Simulation summary

compound & symmetry & case & functional & remark & V/N [A^3/atom] & expt. \\
\hline
Pd4Au3Ag2In3 & P-3m1 & - & PET-OMat-S (machine-learned potential) & - & 18 & - \\
WZ indium arsenide & - & ε_biax = -1% in the (0001) plane & GFN1-xTB (tight binding) & - & 28 & unstrained InAs (F-43m): volume 27.79 Å³/atom (diffraction) \\
ordered YSc0.75Al0.25N2 & P2/m, #10 & - & PBEsol & - & 12 & - \\
Co5Al2Cu & P3m1, #156 & - & PBEsol & - & 11 & - \\
Ca2Fe21B6 & Fm-3m & - & PBE & - & 11 & - \\
SnGe2SiO8 & Cmm2 & +2% biaxial strain in the (001) plane & PBE & - & 10 & - \\
rock-salt PbSe & Fm-3m & - & PBEsol & - & 28 & volume 28.45 Å³/atom (120 K, diffraction) \\
TiSnP2I2 & Pm, #6 & - & PBE+D3(BJ) & - & 26 & - \\
Cu2CdTiS4 & I-42m, #121 & ε_biax = -0.75% in the (110) plane & PBEsol & - & 19 & - \\
CaCd2P2 & P-3m1, #164 & ε_biax = +2% in the (0001) plane & PBEsol & - & 22 & unstrained CaCd2P2 (P-3m1): volume 22.28 Å³/atom (diffraction) \\
ordered Sn0.375Si0.625 & P3m1, #156 & - & PET-MAD-S 1.6 (machine-learned potential) & - & 25 & - \\
SrBi2O6 & P-31m & -1.5% uniaxial strain along [0001] & PBEsol & - & 16 & unstrained SrBi2O6 (P-31m): volume 15.77 Å³/atom (diffraction) \\
TaAl5 & P6_322, #182 & - & r²SCAN & - & 16 & - \\
YInAlN3 & I4mm & at 2.5 GPa & PET-OMAD-S (machine-learned potential) & - & 12 & - \\
gray selenium & - & - & r²SCAN & - & 29 & volume 27.26 Å³/atom (diffraction) \\
ordered CdS0.5Se0.25Te0.25 & Cm, #8 & ε_biax = -1% in the (001) plane & r²SCAN & - & 28 & - \\
AlRuO3 & Pm-3m, #221 & - & MACE-MPA-0 (machine-learned potential) & not the ground state & 10 & - \\
Ba4Mg3Fe2As6 & Cmcm, #63 & - & PBE & - & 26 & - \\
AgCrSe2 (silver chromium diselenide) & R3m, #160 & - & LDA & - & 20 & volume 20.74 Å³/atom (300 K, diffraction) \\
PdSb3 & Im-3 & - & PBEsol & - & 26 & - \\
cubic lanthanum aluminate & - & - & PBEsol & - & 11 & volume 11.08 Å³/atom (diffraction) \\
WSSe & P3m1, #156 & - & PBE+D3(BJ) & - & 19 & - \\
ordered Hf0.5Zr0.5S2 & Cmmm, #65 & - & PET-OMat-S (machine-learned potential) & - & 23 & - \\
Cu3Ga & Pm-3m & - & LDA & - & 12 & - \\